## Nb$_{4}$GeSe$_{8}$(001) [F-43m], film thickness 10.4 Å
HSE06 results
electron affinity: 4.44 eV

## YNbO4 [P2/c]
MACE-MPA-0 (machine-learned potential) results
volume: 12.7 Å³ per atom
experiment: YNbO4 (C2/c): volume 12.36 Å³/atom (diffraction)